{"compound": "tungsten digermanide", "space_group": "P6_222", "method": "DFT-PBEsol", "elastic stiffness constant C33 [GPa]": 374.0, "elastic stiffness constant C44 [GPa]": 101.0, "VRH Poisson's ratio": 0.264, "longitudinal wave velocity of the polycrystalline aggregate [km/s]": 5.208, "polycrystalline shear wave velocity [km/s]": 2.948, "elastic-constant Debye temperature T_D [K]": 396.3}
{"compound": "Zr3Se2S4", "space_group": "P-1", "system": "biaxially strained by +1% in the (001) plane, cell otherwise fixed", "method": "HSE06@PBE", "calculated direct gap E_g,dir [eV]": 2.205}
{"compound": "Rb4SnS4", "space_group": "P-43m", "system": "on the lattice of Cs4SnS4", "method": "DFT-PBEsol", "VRH Poisson's ratio": 0.323, "longitudinal wave velocity of the polycrystalline aggregate [km/s]": 1.753, "polycrystalline shear wave velocity [km/s]": 0.896, "elastic-constant Debye temperature T_D [K]": 89.79}
{"compound": "HfWSe2Te2", "space_group": "P3m1", "method": "r²SCAN+rVV10", "ΔE_f [eV atom⁻¹]": -0.61}
{"compound": "MoSnSi", "space_group": "P3_212", "system": "-3% equibiaxial strain in (0001)", "method": "DFT-PBEsol", "lowest zone-center optical phonon frequency (negative if imaginary) [1/cm]": 101.8}
{"compound": "Mg2TiGeO6", "space_group": "R3", "system": "+0.5% uniaxial strain along [0001]", "method": "rigid-ion Morse (force field)", "cell volume per atom [Å³/atom]": 10.3}
{"compound": "TaSiC2", "space_group": "Pm", "method": "PET-OMat-S (machine-learned potential)", "arithmetic mean of the Voigt and Reuss shear moduli [GPa]": 72.07, "Hill Young's modulus E_H [GPa]": 192.6, "VRH Poisson's ratio": 0.336, "longitudinal wave velocity of the polycrystalline aggregate [km/s]": 6.110, "polycrystalline shear wave velocity [km/s]": 3.038, "elastic-constant Debye temperature T_D [K]": 438.6}
{"compound": "Rb2AuGaH6", "space_group": "Fm-3m", "method": "PET-MAD-S 1.6 (machine-learned potential)", "lowest zone-center optical phonon frequency (negative if imaginary) [1/cm]": -892.3}
{"compound": "YScAl2O6", "space_group": "P2_1/c", "system": "at 5 GPa", "method": "DFT-PBEsol", "first-shell O bond distance (max.) [angstrom]": 1.865, "volume change [%]": -3.187}
{"compound": "ThSbTe", "space_group": "P4/nmm", "method": "DFT-r2SCAN", "ΔE_f [eV atom⁻¹]": -1.22}
{"compound": "Hf2CTe2", "space_group": "I4/mmm", "method": "PBE+D3(BJ)", "cell volume per atom [Å³/atom]": 24.6}
{"compound": "GeBi3SbTe7", "space_group": "P3m1", "method": "rev-vdW-DF2", "hole effective mass m_h* harmonically averaged over directions [m₀]": 0.084}
{"compound": "barium chloride", "space_group": "Pnma", "system": "-1.2% equibiaxial strain in (001)", "method": "HSE06@PBE", "calculated direct gap E_g,dir [eV]": 6.228}
{"compound": "ordered Sc0.875In0.125N", "space_group": "P2/m", "system": "uniaxially strained by -2.4% along [001]", "method": "DFT-PBE", "remark": "doubtful: the gap is so narrow that the bands may be inverted", "electron effective mass m* [m₀]": 0.25}
{"compound": "Ca2ScNbO6", "space_group": "I4/m", "method": "DFT-PBE", "calculated direct gap E_g,dir [eV]": 3.213}
{"compound": "ZrTi2Nb2N5", "space_group": "Imm2", "method": "PET-OMat-S (machine-learned potential)", "cell volume per atom [Å³/atom]": 10.7}
{"compound": "MgCd2ZnO4", "space_group": "P3m1", "method": "PBE0@PBE", "calculated E_g [eV]": 2.14}
{"compound": "ordered W0.5Mo0.5S2", "space_group": "P-6m2", "system": "+3% equibiaxial strain in (0001)", "measured": "unstrained W0.5Mo0.5S2 (alloy, P63/mmc): smallest direct gap 1.86 eV (300 K, A exciton transition energy, exciton binding not added)", "method": "DFT (LDA)", "calculated direct gap E_g,dir [eV]": 1.241}
{"compound": "selenium", "space_group": "Pmc2_1", "system": "at 4.5 GPa", "method": "DFT-PBE", "density of electronic states g(E) within roughly 0.2 eV on either side of the Fermi level [states/eV per atom]": 0.450, "mean Fermi speed [10⁵ m/s]": 12.02, "enthalpy with the C2/m phase taken as zero [meV atom⁻¹]": 3.55}
{"compound": "ruthenium diselenide", "space_group": "Pnnm", "method": "DFT-PBE", "bulk modulus B_0 [GPa]": 128}
{"compound": "HfAl", "space_group": "P4/mmm", "method": "DFT-r2SCAN", "elastic stiffness constant C13 [GPa]": 85.39, "elastic stiffness constant C33 [GPa]": 174.0, "elastic stiffness constant C44 [GPa]": 108.7, "VRH Poisson's ratio": 0.253, "longitudinal wave velocity of the polycrystalline aggregate [km/s]": 4.818, "polycrystalline shear wave velocity [km/s]": 2.771}
{"compound": "NiPt", "space_group": "P-6m2", "method": "DFT-PBE", "cell volume per atom [Å³/atom]": 13.6}
{"compound": "CSi4", "space_group": "C2", "method": "DFT-PBEsol", "cell volume per atom [Å³/atom]": 15.4}
{"compound": "Ru3Ir", "space_group": "Pmm2", "system": "-0.75% equibiaxial strain in (010)", "method": "LDA (VWN)", "density of electronic states g(E) within roughly 0.2 eV on either side of the Fermi level [states/eV per atom]": 0.807, "mean Fermi speed [10⁵ m/s]": 5.867}
{"compound": "ordered Cd0.5Hg0.5BrI", "space_group": "P-4m2", "system": "+1.5% equibiaxial strain in (001)", "method": "PBE+D3(BJ)", "strain energy [meV atom⁻¹]": 0.834, "avg. in-plane stress (+ = tension) [GPa]": 0.254}
{"compound": "MgGeI4", "system": "freestanding sheet", "method": "PET-OMat-S (machine-learned potential)", "lowest zone-center optical phonon frequency (negative if imaginary) [1/cm]": 48.30}
{"compound": "antimony(III) telluride", "space_group": "R-3m", "system": "at 1 GPa", "measured": "Sb2Te3 (rhombohedral, R-3m) at ambient pressure: highest zone-centre phonon 165 cm⁻¹ (Raman spectroscopy)", "method": "PBE+D3", "remark": "without LO-TO splitting", "top zone-centre optical mode [1/cm]": 163}
{"compound": "Si4GeSn3", "space_group": "Cm", "method": "DFT (LDA)", "bulk modulus B_0 [GPa]": 66}
{"compound": "Sn2PbSi5", "space_group": "Cm", "method": "GFN1-xTB (tight binding)", "arithmetic mean of the Voigt and Reuss shear moduli [GPa]": 20.84, "Hill Young's modulus E_H [GPa]": 55.42}
{"compound": "MoSe2", "system": "sheet", "method": "SCAN", "lowest zone-center optical phonon frequency (negative if imaginary) [1/cm]": 173.9}
{"compound": "LiZn", "space_group": "R-3m", "method": "DFT-PBE", "remark": "doubtful: it includes the strain energy of another functional's geometry", "ΔE_f [eV atom⁻¹]": -0.10}
{"compound": "SiIn", "space_group": "I-4m2", "method": "PET-OMAD-S (machine-learned potential)", "cell volume per atom [Å³/atom]": 20.7}